Calculated properties

1. C2KN2Na (C2/c): DFT (r2SCAN) calculated Eg 5.15 eV
2. CsMg2P2Rb (P4mm): DFT (r2SCAN) calculated Eg 1.93 eV
3. Cs2Sr2PBi (P4mm), -1.5% biaxial strain in the (100) plane: HSE12 calculated Eg 1.76 eV
4. OSe5Zn6 (P31m): hybrid DFT (HSE06) calculated Eg 1.72 eV
5. scheelite-type lutetium orthovanadate (I41/a): N12-SX calculated Eg 4.04 eV; vs measured: LuVO4 (I41/amd): band gap 3.8 eV (single crystal)
6. Rb2SbTe4Y (P2/m), in the K2YSbTe4 lattice: LDA (VWN) calculated Eg 1.20 eV
7. AuCaGeZn2 (I4mm): HISS calculated Eg 0.00 eV
8. AuCo2Si2 (P4/mbm): hybrid DFT (HSE06) calculated Eg 0.00 eV
9. LiYPdSn (F-43m): DFT-PBEsol calculated Eg 0.39 eV
10. zinc tin phosphide (ZnSnP2) (P-4m2): HSEsol calculated Eg 1.24 eV; vs measured: ZnSnP2 (I-42d): band gap 1.45 eV (298 K)
11. CsO2Cl (Cmcm): hybrid DFT (HSE06) calculated Eg 4.16 eV
12. IrCu2Al (F-43m): WC calculated Eg 0.00 eV
13. CaMg2N2 (P-3m1): DFT-PBEsol calculated Eg 2.15 eV; vs measured: band gap 3.2 eV (trigonal P-3m1, powder, 300 K, diffuse reflectance)
14. Cd2Mg2STe5Zn2 (C2): DD-r2SCANH calculated Eg 2.47 eV
15. AlAs2B3P2 (P3m1): HSEsol calculated Eg 0.00 eV
16. magnesium orthotitanate (Mg2TiO4) (Imma): B3PW91 calculated Eg 5.47 eV